{"compound": "rhombohedral TaBiBa₂O₆", "system": "+2% biaxial strain in the (0001) plane", "method": "HSE06", "computed smallest valence-to-conduction band gap at the same k-point [eV]": 3.573, "experiment": "TaBiBa2O6 (R-3): band gap = 3.2 eV (film, 40 nm, optical absorption)"}
{"compound": "TaWRu2", "space_group": "Pmmm", "method": "LAK", "D(E) averaged from about 0.2 eV below to about 0.2 eV above EF [states/eV per atom]": 1.019, "average Fermi velocity [10⁵ m/s]": 4.346}
{"compound": "MoSeTe", "space_group": "P3m1", "system": "P3m1 order with 7% unlike pairs", "method": "PBE0", "remark": "doubtful: it includes the strain energy of another functional's geometry", "ΔE relative to the P6̄m2 configuration [meV/atom]": -2.392}
{"compound": "Sr2CoVO6", "space_group": "Cm", "method": "PBE+U", "unit cell dimension a [Å]": 7.755, "cell parameter along the b axis [Å]": 7.893, "lattice parameter c [Å]": 5.506, "β (conventional cell) [°]": 134.5}
{"compound": "SnTiPTe₂", "system": "free-standing 2D crystal", "method": "rev-vdW-DF2", "electron work function [eV]": 4.30}
{"compound": "VSnS2Se2", "system": "sheet, +1.5% uniaxial strain in its plane, at right angles to a shortest lattice vector", "method": "PBE", "in-plane lateral strain [%]": -0.328}
{"compound": "Sn₂CoAu", "space_group": "R3, No. 146", "method": "PBE", "volume [Å^3/atom]": 20.2}
{"compound": "ordered MoSe₀.₅Te₁.₅", "space_group": "P3m1, No. 156", "method": "r2SCAN+rVV10", "remark": "doubtful: it includes the strain energy of another functional's geometry", "ΔHf [eV atom⁻¹]": -0.38}
{"compound": "ScGa₂InN₄", "space_group": "P4̄2m, No. 111", "system": "+2% uniaxial strain along [100]", "method": "GFN1-xTB (tight binding)", "volume [Å^3/atom]": 12.0}
{"compound": "AlLa₃", "space_group": "Pm3̄m, No. 221", "system": "on the lattice of La3In", "method": "PBEsol", "computed energy band gap [eV]": 0.00, "experiment": "unstrained AlLa3 (Pm-3m): band gap = 0 eV (a metal, no gap)"}
{"compound": "cesium tetrachloromercurate", "space_group": "P2₁, No. 4", "method": "PBEsol", "computed energy band gap [eV]": 2.93}
{"compound": "Al₃YB₂N₆", "space_group": "P3m1, No. 156", "method": "r2SCAN", "volume [Å^3/atom]": 10.7}
{"compound": "Pb₃Eu", "space_group": "P4/mmm, No. 123", "method": "optB88-vdW+U", "net spin moment [μB/atom]": 0.00}
{"compound": "Ga₅InAs₃Sb₃", "space_group": "Cm, No. 8", "method": "PBE", "remark": "doubtful: it includes the strain energy of another functional's geometry", "ΔHf [eV atom⁻¹]": -0.20}
{"compound": "WTa3Se6Te2", "space_group": "P3m1", "method": "PBEsol", "remark": "doubtful", "D(E) averaged from about 0.4 eV below to about 0.4 eV above EF [states/eV per atom]": 0.571}
{"compound": "rock salt lead selenide", "method": "r2SCAN", "remark": "without LO-TO splitting", "ω_max(Γ) [cm⁻¹]": 32, "experiment": "zone-centre TO phonon = 5.4 meV, or 43.6 cm⁻¹ (far-infrared reflection)"}